With PBEsol+U, we obtain for Mg₃Se₂Te (Imm2, orthorhombic) a CBM effective mass of 0.18 m_0.
Calculations on LiK₂AlCl₆ (Fm3̄m, cubic) with DFT-PBEsol yield a wavenumber of the lowest-lying optical phonon at the Brillouin zone centre (negative if imaginary) of -43.20 cm-1, an ε_∞ (isotropic average) of 2.939, a zero-frequency electronic refractive index (directional average) of 1.714 and an optical birefringence (extraordinary minus ordinary) of 0.000.
Calculations on SnGeSi₆ (Pmm2, orthorhombic) (4 GPa) with DFT-r2SCAN yield a V/N of 21 Å^3/atom.
With DFT-r2SCAN, we obtain for Ba₄FeCuO₆ (C2/m, monoclinic) a wavenumber of the lowest-lying optical phonon at the Brillouin zone centre (negative if imaginary) of 73.26 cm-1.
With DFT-r2SCAN, we obtain for Cs₂La₂SSe₃ (P3m1, trigonal) an E_f of -2.1 eV/atom.
Calculations on Ba₂ScO₃ (Immm, orthorhombic) (uniaxial strain ε = +0.75% along [001]) with r2SCAN+SOC yield a V/N of 19 Å^3/atom.
With DFT-PBEsol, we obtain for GaAl₄N₅ (Imm2, orthorhombic) an E_f of -1.3 eV/atom.
With PBEsol+DMFT, we obtain for Co₂RuSi₂ (I4/mmm, tetragonal) (biaxially strained by +2% in the (001) plane) a largest screened d-shell local moment in the paramagnetic phase of 0.415 μB, a max. d-shell μ_inst of 1.559 μB and a QP mass enhancement of 1.466.
Calculations on Lu2CCl2 (R-3m) (at 4.5 GPa) with SevenNet-l3i5+D3(BJ) (machine-learned potential) yield a wavenumber of the lowest-lying optical phonon at the Brillouin zone centre (negative if imaginary) of 84.47 cm-1.
Calculations on CdCu₂GeTeSe₃ (Cm, monoclinic) with DFT-PBEsol yield a V/N of 24 Å^3/atom.
Calculations on Mo₃Ru₄Al (Cmmm, orthorhombic) with SevenNet-0 (machine-learned potential) yield an E_f of -0.2 eV/atom.
With PBEsol+D3(BJ), we obtain for NaBaAs (F4̄3m, cubic) a CBM effective mass of 0.21 m_0.
Calculations on B₃AlN₃As (Cm, monoclinic) with MACE-MPA-0 (machine-learned potential) yield an E_f of -0.6 eV/atom.
Calculations on ferroelectric sodium nitrite with SevenNet-0 (machine-learned potential) yield a V/N of 14 Å^3/atom. In the lab, it shows a volume of 13.83 Å³/atom (diffraction).
With SOGGA, we obtain for Ni4Mg2In5Sn (P-42m) an E_f of -0.1 eV/atom.
With DFT-HSE06, we obtain for Ba₂Cu₃S₅ (Cmmm, orthorhombic) (+3% (001) biaxial strain, out-of-plane dimension fixed) a calculated bandgap energy of 0.0 eV.